First-principles data

With r2SCAN+rVV10, we obtain for Ir substituting for Os in Li4OsH6 (R-3c) (1 in 4) a calculated widest gap near the Fermi level of 2.691 eV and a calculated gap between filled and empty levels of 0.000 eV.
With r2SCAN+D3(BJ)-ATM, we obtain for P_Se (site 1 of 5) in HfSSe (No. 1) (1 in 10) a calculated widest gap near the Fermi level of 0.778 eV and a calculated gap between filled and empty levels of 0.000 eV.
Calculations on Co₃Se₄O₁₀Cl₂ (No. 12) with HSE06 hybrid DFT yield a calculated widest gap near the Fermi level of 3.911 eV, a calculated gap between filled and empty levels of 3.911 eV and a largest spin moment on one atom of 2.728 μB.
Calculations on TiS2 (I4/m) with HSE06 hybrid DFT yield a calculated widest gap near the Fermi level of 1.004 eV and a calculated gap between filled and empty levels of 1.004 eV. As measured, TiS2 (C6, P-3m1) has an optical gap of 0.7 eV (298 K, Ti1+xS2, x near 0).
With DD-r2SCANH, we obtain for S substituting for I in H4NI (P4/nmm) (1 in 8) (remark: doubtful) a calculated widest gap near the Fermi level of 3.772 eV.
With HSE06 hybrid DFT, we obtain for P_O (3-fold site) in Sr₂InSbO₆ (No. 12) (1 in 18) a calculated widest gap near the Fermi level of 1.509 eV, a calculated gap between filled and empty levels of 1.509 eV, a net spin moment of the cell of 1 μB and a largest spin moment on one atom of 0.490 μB. Experimentally, Sr2InSbO6 (P21/c) has an optical gap of 4.0 eV (roughly, leaving aside a weak absorption at lower energies, at room temperature, by diffuse reflectance, on a powder).
With HSE06 hybrid DFT, we obtain for the strontium lanthanum indium telluride Sr₂LaInTe₄ (No. 10) a calculated widest gap near the Fermi level of 0.497 eV and a calculated gap between filled and empty levels of 0.497 eV.
Calculations on v_O× (site 4 of 5) in ZnFePO₅ (No. 2) (32-atom cell) with HSE06 hybrid DFT yield a calculated widest gap near the Fermi level of 2.149 eV, a calculated gap between filled and empty levels of 2.149 eV, a net spin moment of the cell of 0.000 μB and a largest spin moment on one atom of 4.095 μB.
Calculations on Lu substituting for Ti in ilmenite NiTiO3 (R-3) (1 in 8) with HSE06 hybrid DFT (remark: not the ground state) yield a calculated widest gap near the Fermi level of 3.361 eV, a calculated gap between filled and empty levels of 0.000 eV, a net spin moment of the cell of 15 μB and a largest spin moment on one atom of 1.709 μB.
Calculations on Ca_Y in lanthanum yttrium aluminum oxide La₂YAlO₆ (No. 148) (1 in 4) with r2SCAN meta-GGA yield a calculated widest gap near the Fermi level of 4.838 eV and a calculated gap between filled and empty levels of 0.000 eV.
Calculations on BaSr2S3 (P-3m1) with DFT-LDA yield a calculated widest gap near the Fermi level of 2.104 eV and a calculated gap between filled and empty levels of 2.104 eV.
Calculations on Bi_Te (site 5 of 6) in cadmium zinc telluride Cd₅ZnTe₆ (No. 6) (1 in 12) with r2SCAN meta-GGA yield a calculated widest gap near the Fermi level of 0.783 eV and a calculated gap between filled and empty levels of 0.000 eV.
Calculations on a neutral Cu interstitial in Mg2STe (R3m) (64-atom cell) with EV93 yield a calculated widest gap near the Fermi level of 2.092 eV and a calculated gap between filled and empty levels of 0.000 eV.
With PBEsol+D3(BJ), we obtain for Cd6Zn12Se6AsTe11 (Cm) a calculated widest gap near the Fermi level of 0.668 eV and a calculated gap between filled and empty levels of 0.000 eV.
Calculations on P_N (next to 2 Al, 1 Ga and 3 Sc) in scandium gallium aluminum nitride Sc₂Ga₃AlN₆ (No. 12) (1 in 18) with AM05 yield a calculated widest gap near the Fermi level of 1.306 eV and a calculated gap between filled and empty levels of 1.306 eV.
With mBEEF, we obtain for La₃CuSiSe₇ (No. 173) a calculated widest gap near the Fermi level of 2.034 eV and a calculated gap between filled and empty levels of 2.034 eV.
With DFT (PBEsol), we obtain for Fe_Pd in barium lanthanum palladium oxide BaLa₂PdO₅ (No. 127) (1 in 4) (remark: doubtful) a calculated widest gap near the Fermi level of 0.993 eV.
With HSE06 hybrid DFT, we obtain for a neutral N vacancy (site 3 of 4) in AlB6N7 (C2) (56-atom cell) a calculated widest gap near the Fermi level of 2.563 eV, a calculated gap between filled and empty levels of 1.411 eV, a net spin moment of the cell of 1 μB and a largest spin moment on one atom of 0.091 μB.
Calculations on As_Si (site 2 of 2) in 4H-silicon carbide (1 in 16) with DFT-LDA yield a calculated widest gap near the Fermi level of 2.032 eV and a calculated gap between filled and empty levels of 0.000 eV. Measurements on undoped SiC (4H, P63mc) find a band gap of 3.23 eV (approximate).
Calculations on a neutral Te-on-Se antisite (site 2 of 2) in Cd5S2Se2Te (P1) (30-atom cell) with HSEsol yield a calculated widest gap near the Fermi level of 1.192 eV and a calculated gap between filled and empty levels of 1.192 eV.
Calculations on Te_I (site 3 of 3) in Ba₄PI₅ (No. 2) (1 in 15) with r2SCAN+D3(BJ) yield a calculated widest gap near the Fermi level of 1.381 eV and a calculated gap between filled and empty levels of 0.459 eV.
Calculations on a neutral H interstitial in Na2SVO4F3 (P-1) (44-atom cell) with HSE06 hybrid DFT (remark: doubtful: the run may have ended in a false, metastable or unconverged electronic or spin state) yield a calculated widest gap near the Fermi level of 1.646 eV, a calculated gap between filled and empty levels of 0.000 eV and a largest spin moment on one atom of 1.952 μB.
Calculations on SbAsS₃ (No. 62) with HSE03+SOC yield a calculated widest gap near the Fermi level of 1.714 eV and a calculated gap between filled and empty levels of 1.714 eV. Experimentally, SbAsS3 (amorphous) has an optical gap of 1.93 eV (film, 298 K, indirect allowed Tauc fit, as-prepared, optical transmission).
Calculations on O_F in elpasolite-type K₂LiFeF₆ (No. 225) (1 in 24) with r2SCAN+rVV10 yield a calculated widest gap near the Fermi level of 1.986 eV and a calculated gap between filled and empty levels of 1.986 eV.
Calculations on Asᵢ× in Ca₃AsP₂ (No. 189) (36-atom cell) with HSE06 hybrid DFT yield a calculated widest gap near the Fermi level of 0.851 eV and a calculated gap between filled and empty levels of 0.000 eV.
Calculations on a neutral As vacancy in MgAs2O6 (P-31m) (27-atom cell) with HSE06 hybrid DFT yield a calculated widest gap near the Fermi level of 2.204 eV, a calculated gap between filled and empty levels of 1.474 eV, a net spin moment of the cell of 5 μB and a largest spin moment on one atom of 0.650 μB.
Calculations on Li3AlGa2O6 (C2/m) with HSE06 hybrid DFT yield a calculated widest gap near the Fermi level of 6.438 eV and a calculated gap between filled and empty levels of 6.438 eV.
Calculations on the indium gallium aluminum nitride In₄GaAl₃N₈ (No. 8) with HSE06 hybrid DFT yield a calculated widest gap near the Fermi level of 1.943 eV and a calculated gap between filled and empty levels of 1.943 eV.
Calculations on In₄Ga₂P₅As (No. 8) with r2SCAN+D3(BJ) yield a calculated widest gap near the Fermi level of 1.139 eV and a calculated gap between filled and empty levels of 1.139 eV.
With vdW-DF, we obtain for v_N× (site 4 of 4) in yttrium indium aluminum nitride Y₂InAlN₄ (No. 6) (32-atom cell) (remark: doubtful: the moment doesn't fit the electron count, so bands are partly filled on this k-mesh) a calculated widest gap near the Fermi level of 0.870 eV and a calculated gap between filled and empty levels of 0.000 eV.
Calculations on Bi substituting for Cu in delafossite YCuO2 (R-3m) (1 in 13) with HSE06+SOC (remark: doubtful: a hybrid seldom loses a moment, so this one has probably kept a false state from its start) yield a calculated widest gap near the Fermi level of 1.630 eV, a calculated gap between filled and empty levels of 1.279 eV, a net spin moment of the cell of 0.000 μB and a largest spin moment on one atom of 0.000 μB. In experiments on undoped YCuO2 (phase not stated), the optical gap is 3.5 eV.
Calculations on Ca₂AgO₆At (No. 146) with DFT (PBEsol) yield a calculated widest gap near the Fermi level of 2.460 eV and a calculated gap between filled and empty levels of 0.000 eV.